DFT results

- B1 calcium oxide, uniaxially strained by -1.6% along [110]: GGA-PBEsol (remark: without LO-TO splitting) maximum zone-center phonon frequency (no LO-TO splitting) 292 cm⁻¹ [expt.: unstrained CaO (Fm-3m): highest zone-centre phonon 311 cm⁻¹]
- Co2PdPt5 [#139], uniaxially strained by +2.4% along [001]: MS0 magnetic moment per atom 0.79 Bohr magnetons per atom
- Cd3Zn4S7 [#160]: SevenNet-l3i5 (machine-learned potential) elastic stiffness constant C44 16.89 GPa, Poisson's ratio (Hill) 0.350, v_L (polycrystal) 4.548 km s⁻¹, speed of sound (shear waves, polycrystal) 2.184 km s⁻¹, elastic Debye temperature θ_D 258.3 K
- LiYS2 [#141], under biaxial strain of +1.6% in the (001) plane, other dimensions fixed: GGA-PBEsol static relative permittivity 22.5